We ran PBE on ScNbIr6B (space group #216) and found that its energy of formation is -0.68 eV/atom.
When TaRuCN (space group #174) is calculated with vdW-DF2 (remark: doubtful: it includes the strain energy of another functional's geometry), the energy of formation is 0.01 eV/atom.
We ran PBE+D3(BJ) on tetragonal SnO ((001) in-plane biaxial strain of +1.2%) and found that its strain normal to the (001) plane is -0.815 %.
When CoAgAl2 (space group P4/mmm) (-2% biaxial strain in the (001) plane) is calculated with PBEsol, the strain normal to the (001) plane is 3.197 %.
When HfNiGe2 (space group #31) (ε = +2.4% along [001], all other strain components zero) is calculated with PBE, the computed band gap is 0.00 eV.
We ran PBE on IrPd3Si4 (space group #6) and found that its energy of formation is -0.58 eV/atom.
We ran r²SCAN on AlGa2P3 (space group #44) (at 8 GPa) and found that its lattice constant a is 3.765 Å, its lattice constant b is 11.29 Å, its lattice constant c is 5.319 Å, its density is 3.810 g/cm³ and its mean distance to the nearest neighbour is 2.303 Å.
We ran PET-MAD-S 1.6 (machine-learned potential) on Cs3KAg2Sb2 (space group Pm) and found that its volume is 40.1 Å³/atom.
We ran PBE+D3(BJ) on W2TiReS8 (space group #156) (under uniaxial strain of -1% in the [11-20] direction) (remark: doubtful) and found that its density of states within about 0.4 eV of the Fermi level is 0.302 states/eV per atom, its spin polarisation near the Fermi level is 12.00 % and its largest spin moment on one atom is 0.291 μB.
When ZnInGe (space group #216) is calculated with PET-OMAD-S (machine-learned potential), the energy of formation is 0.18 eV/atom.
When Sn2GeSiO8 (space group #3) is calculated with SevenNet-0 (machine-learned potential), the bulk modulus is 205 GPa.
We ran r²SCAN on L10 NiFe and found that its net moment is 1.76 μB/atom. Experimentally, Fe0.5Ni0.5 (alloy, Fm-3m) has a saturation moment per atom of 1.65 μB (magnetisation).
When Pd (space group Im-3m) is calculated with WC (remark: doubtful: it includes the strain energy of another functional's geometry), the energy relative to the fcc structure is 49.94 meV/atom.
When murashkoite (FeP) (sheared by +1.5% between the [100] and [001] axes) is calculated with PBEsol, the density of states within about 0.2 eV of the Fermi level is 0.286 states/eV per atom, the largest spin moment on one atom is 0.580 μB, the energy relative to the unstrained cell is 1.241 meV/atom and the shear stress is 2.414 GPa. As measured, unstrained FeP (Pnma) has an ordered moment of 0.37 μB (for Fe, 4.2 K, Fe II site).
We ran PW91 on Ba2SnPbO6 (space group #225) ((001) in-plane biaxial strain of -2%) and found that its computed band gap is 0.00 eV.
We ran GW (G0W0@PBE) on ZnSnGe2O7 (space group #5) and found that its computed smallest direct gap is 4.282 eV.